r2SCAN+U run on NiMoO(PO4) in C2/c finished: largest altermagnetic band splitting = 0.59 eV, average AM spin splitting = 0.140 eV, E(lowest non-altermagnetic order) − E(lowest altermagnetic order) = 10.6 meV per magnetic atom
DFT (r2SCAN) run on two-layer pseudowollastonite (CaSiO3) in C2/c finished: volume = 13.2 A^3/atom [measured: volume 13.27 Å³/atom (diffraction)]
DFT (PBE) run on Ni6Sc2B in Fm-3m finished: net spin moment = 0.00 μB/atom
r2SCAN+rVV10 run on AgRbS in P6_3/mmc finished: net spin moment = 0.00 μB/atom
DFT (r2SCAN) run on CdCs2GeI6 in Pm finished: volume = 43.1 A^3/atom
r2SCAN+U+rVV10 run on CrCl in Cmcm finished: ΔEf = -0.54 eV atom⁻¹
DFT (r2SCAN) run on AcLuS3 in Cmcm finished: volume = 24.8 A^3/atom
DFT (r2SCAN) run on Ir5Rh3Tm8 in Pm-3m finished: volume = 18.9 A^3/atom
DFT (PBE) run on CsTl4Br5 in R-3m finished: volume = 36.1 A^3/atom
PBEsol+DMFT at 600 K run on CoLiSeCl in P4/nmm, double counting: following, kelvin: 600 finished: proportion of states on the magnetic ions at the poorer edge of the DMFT band gap, defined as 0 if the gap is absent or set by a broad band = 0.0 %
DFT (r2SCAN) run on WO2 in P21 finished: bulk modulus B = 252 GPa
DFT (r2SCAN) run on Al3ZnLa2 in R-3m finished: volume = 21.9 A^3/atom